Cu2CdSiSe4 (I-4), In_{Cd}, 1 in 4 by revPBE+D3(BJ) (remark: doubtful: it includes the strain energy of another functional's geometry) → substitution energy E_sub 1.1 eV
HfO2 (Pbca) by r2SCAN → a 5.162 Å, cell length b 5.292 Å, lattice parameter c 10.14 Å, mass per unit volume 10.09 g/cm3, average nearest-neighbor distance 2.094 Å, smallest interatomic separation 2.052 Å [observed: a = 5.06, b = 10.017, c = 5.228 Å (diffraction, on the paper's own axes); HfO2 (tetragonal, P42/nmc): density 10010 kg/m³]
CdZn3O4 (Amm2) by PBEsol (remark: doubtful: the gap is so narrow that the bands may be inverted) → conduction-band effective mass 0.09 m_0
InGa5N6 (P3m1), Hg_{Ga} (site 1 of 5), 1 in 15 by r2SCAN → a 3.266 Å, lattice parameter c 16.04 Å, average bond length at the dopant site (4 nearest neighbors) 2.262 Å, volume change per atom 2.108 %